Calculated properties

* SnGeSe2 (No. 156), neutral Ge antisite on the Sn site (site 2 of 3), simulation box of 36 atoms: HSE06 theoretical max. energy gap near EF 0.490 eV, theoretical E_gap (HOMO-LUMO) 0.490 eV
* BaAlP2O8 (P-3m1): r2SCAN a 5.068 Å, lattice parameter c 7.291 Å, calculated density 3.627 g/cm³, average nearest-neighbor distance 1.671 Å, average distance from P to its 4 nearest neighbors 1.527 Å
* MnFe3Ni2 (P4mm), (110) surface, 6.0 Å film: r2SCAN theoretical bandgap energy 0.00 eV
* AlAsSe3 (No. 12), neutral Al antisite on the As site, relative to the pure elements, supercell of 30 atoms: HSE06+D3(BJ) (remark: doubtful: it includes the strain energy of another functional's geometry) ΔEf -1.63 eV
* Sr2Cu(101) slab (No. 139), 11.0 Å thick: r2SCAN density of states N(E) averaged over approximately EF ± 0.2 eV 0.807 states/eV per atom
* CaMg5P4 (P-3m1), (11-20) surface, 6.3 Å film: PET-MAD-S 1.6+D3(BJ) (machine-learned potential) E_surf 1.24 J m⁻²
* Mg4Pd9AuP4 (No. 8), two dopants in close proximity: optPBE-vdW density of states N(E) averaged over approximately EF ± 0.4 eV 0.256 states/eV per atom
* A15 V3Sn (Pm-3n): r2SCAN atomic volume 15.0 A^3/atom [experimental value: volume 15.39 Å³/atom (diffraction)]
* HfPtS2Se2 (No. 164), neutral Pt antisite on the Se site, relative to the pure elements, supercell of 24 atoms: rev-vdW-DF2 ΔEf 1.63 eV
* Zr4NiCu(101) slab (No. 124), 4.0 Å thick: r2SCAN average nearest-neighbor distance 2.541 Å, slab thickness between the outermost nuclei 2.536 Å, shortest nearest-neighbor distance 2.417 Å
* WRu2Ga(110) slab (No. 123), 4.2 Å thick: PBEsol electron work function 4.91 eV
* RuRhNiAl3 (No. 99), Ga incorporated on the Al sublattice (next to 6 Al, 4 Ni and 4 Ru), 1 of 12 replaced: r2SCAN density of states N(E) averaged over approximately EF ± 0.4 eV 0.298 states/eV per atom
* Ga3NP2 (No. 44), neutral Ga antisite on the P site, relative to the pure elements, supercell of 30 atoms: MACE-MPA-0+D3(BJ) (machine-learned potential) ΔEf 1.89 eV
* Ba2CoB2O6(100) slab (No. 12), 4.2 Å thick: r2SCAN (remark: not the ground state) E_surf 0.75 J m⁻²
* Li2PtH6(111) slab (No. 225), 7.6 Å thick: HISS VBM depth below vacuum 7.29 eV
* Na4SnSe4(001) slab (No. 114), 10.9 Å thick: PBEsol average nearest-neighbor distance 2.700 Å, slab thickness between the outermost nuclei 10.01 Å, shortest nearest-neighbor distance 2.520 Å
* Cs2PdH2 (No. 58), neutral H vacancy, simulation box of 30 atoms: LDA theoretical E_gap (HOMO-LUMO) 0.286 eV
* c-BAs: HSE06 photon energy at which the absorption coefficient reaches 10 μm⁻¹ 4.142 eV, spectral reflectance at 589 nm 24.87 %, 589 nm refractive index 2.990, optical constant k at λ = 589 nm 0.000, 193 nm refractive index 5.133, optical constant k at λ = 193 nm 2.265 [experimental value: refractive index 3.04 (zincblende, at 908 nm)]
* TiWNiCu (No. 99), Pt incorporated on the Cu sublattice, 1 of 8 replaced: r²SCAN+rVV10 density of states N(E) averaged over approximately EF ± 0.4 eV 0.739 states/eV per atom, electron spin polarization in an energy window around EF 10.94 %, highest spin moment of any atom 0.671 μ_B
* ZrTi2Sn2Se10, neutral Sn vacancy in a sheet, simulation box of 30 atoms: BEEF-vdW (remark: doubtful: the cell, or its vacuum, may be too small for this result) theoretical max. energy gap near EF 0.279 eV
* Sc6Ag5Cu (No. 71), neutral O interstitial defect, simulation box of 24 atoms: HSE06 density of states N(E) averaged over approximately EF ± 0.4 eV 0.539 states/eV per atom
* HfSTe (No. 10), sheet, layer count 1: r²SCAN+D3(BJ) energy of cleavage 0.34 J m⁻²
* Au16CdCu11Zn4 (No. 12): r²SCAN+SOC (remark: doubtful) density of states N(E) averaged over approximately EF ± 0.4 eV 0.302 states/eV per atom
* Ca2MgNi2 (No. 127): LDA density of states N(E) averaged over approximately EF ± 0.4 eV 0.659 states/eV per atom
* BaNb7O9 (P4/mmm), Cd substituting for Nb (site 3 of 3), 7.14% Cd: HSE06 density of states N(E) averaged over approximately EF ± 0.4 eV 0.183 states/eV per atom
* Mn5Si3-type Zr5Si3: r²SCAN+rVV10+SOC density of states N(E) averaged over approximately EF ± 0.4 eV 0.483 states/eV per atom
* GeTi3O8 (No. 10), H incorporated on the O sublattice (site 1 of 4), x_H = 12.5%: r2SCAN a 4.597 Å, b-axis length 2.920 Å, lattice parameter c 9.177 Å, average distance from the impurity site to the 3 nearest atoms 2.052 Å, atomic volume change ΔΩ/Ω0 0.755 %
* Hg3Zn2Te5(11-20) slab (No. 160), 9.0 Å thick: N12 VBM depth below vacuum 4.83 eV
* Sr2Nb2O7(110) slab (No. 12), 5.6 Å thick: r2SCAN E_surf 0.65 J m⁻²
* GaP(0001) slab (No. 166), 6.4 Å thick: HSE06 theoretical bandgap energy 2.65 eV [experimental value: bulk GaP (phase not stated): band gap 2.3 eV (rounded value)]
* AlB2-type ZrB2(10-11) slab, 8.6 Å thick: optB88-vdW electron work function 4.41 eV [experimental value: ZrB2 (P6/mmm): work function 3.67 eV (extrapolated to 0 K; increases linearly with temperature, thermionic emission)]
* Ti8Ta2C5 (P-1), neutral Ti vacancy (site 2 of 4), 30-atom cell, from the pure elements: vdW-DF2 (remark: doubtful: it includes the strain energy of another functional's geometry) ΔEf 3.43 eV